[PET-OMat-S (machine-learned potential)] cadmium magnesium selenide (Cd₂MgSe₃) (Immm, orthorhombic): ΔE_f = -0.72 eV per atom
[MACE-MPA-0 (machine-learned potential)] intermetallic Fe₂Co₄Pd (R3m, rhombohedral): ΔE_f = 0.10 eV per atom
[PBEsol] post-perovskite MgGeO3 (Cmcm), +0.5% biaxial strain in the (001) plane: mean atomic volume = 9.3 Å3/atom [experimental value: unstrained MgGeO3 (C2/c): volume = 10.88 Å³/atom (293 K, diffraction)]
[AK13] BaTiO3 (I4/m): harmonic average of the effective mass of holes over crystal directions = 2.838 m0
[HSE06] MoPd2 (Immm): near-Fermi-level density of states (DOS, window half-width ≈ 0.2 eV) = 0.506 states/eV per atom, mean carrier speed at the Fermi energy = 6.011 10⁵ m/s
[PBEsol] AgCu₂S₂O₁₀ (C2/m, monoclinic), -1% uniaxial strain along [010]: ΔE vs. the undeformed cell = 0.394 meV/atom, uniaxial stress σ (positive in tension) = -0.603 GPa
[TASK] Sc2ZrTaN4 (P2/m), +1.5% uniaxial strain along [001]: near-Fermi-level density of states (DOS, window half-width ≈ 0.2 eV) = 0.256 states/eV per atom
[HSE06] Sr2AgO2I (R-3m): computed lowest direct band-gap energy E_dir = 3.952 eV
[r2SCAN] barium ruthenium cadmium oxide (Ba₂RuCdO₆) (Fm-3m, cubic): mean atomic volume = 14.3 Å3/atom
[r²SCAN+rVV10] HfSn2S6 (P-31m): ΔE_f = -0.95 eV per atom
[PBEsol] La2STeH2 (P-3m1), +3% uniaxial strain along [1-100], other dimensions held (remark: doubtful): harmonic average of the effective mass of holes over crystal directions = 0.661 m0
[HSEsol] In₂Pb₃S₃Te₃ (R3m, rhombohedral): near-Fermi-level density of states (DOS, window half-width ≈ 0.4 eV) = 0.214 states/eV per atom
[LDA] SnSi₄C (Imm2, orthorhombic), -1.2% biaxial strain in the (001) plane: computed energy gap = 0.00 eV
[HSE06] chromium palladium telluride (Cr₂PdTe₆) (P-31m, trigonal), +1% uniaxial strain along [11-20], other dimensions held: highest spin moment of any atom = 3.173 μB
[PBEsol] Nb₂MoSiGe₅ (C2, monoclinic): ΔE_f = -0.39 eV per atom
[r2SCAN] intermetallic VNi₅ (C2/m, monoclinic), on the lattice of TiNi5: mean nearest-neighbor separation = 2.477 angstrom, mean distance d_avg of the 12 nearest atoms from the V site = 2.499 angstrom
[PBEsol] La2Si2O7 (C2/m): ρ = 4.594 g cm⁻³, mean nearest-neighbor separation = 1.783 angstrom, unit cell dimension a = 7.254 angstrom, lattice constant b = 9.465 angstrom, cell parameter along the c axis = 4.781 angstrom, β angle of the conventional unit cell = 100.9 ° [experimental value: La2Si2O7 (monoclinic, P21/c): density = 4.85 g/cm³]
[r2SCAN] calcium titanium bismuth oxide (Ca₂TiBiO₆) (R3, rhombohedral): mean atomic volume = 13.2 Å3/atom
[TPSS] magnesium cadmium mercury telluride (Mg₂Cd₂HgTe₅) (Cm, monoclinic), -1% biaxial strain in the (001) plane: computed energy gap = 1.14 eV
[HSE06] AgAsSeS (R3m, rhombohedral): computed lowest direct band-gap energy E_dir = 1.405 eV
[MS2] NbFeBC (P4/nmm), on the lattice of HfFeBC: magnetic moment = 0.46 μB/atom
[sX-LDA] intermetallic IrIn₂ (Fm-3m, cubic): near-Fermi-level density of states (DOS, window half-width ≈ 0.2 eV) = 0.398 states/eV per atom, mean carrier speed at the Fermi energy = 10.57 10⁵ m/s
[PBEsol] TaNb3B4 (Pm-3m), -1.6% uniaxial strain along [110]: near-Fermi-level density of states (DOS, window half-width ≈ 0.2 eV) = 0.217 states/eV per atom, ΔE vs. the undeformed cell = 3.601 meV/atom, uniaxial stress σ (positive in tension) = -5.979 GPa
[r²SCAN+SOC] intermetallic LuNiGa₅ (P4/mmm, tetragonal), +3% biaxial strain in the (001) plane: mean atomic volume = 17.2 Å3/atom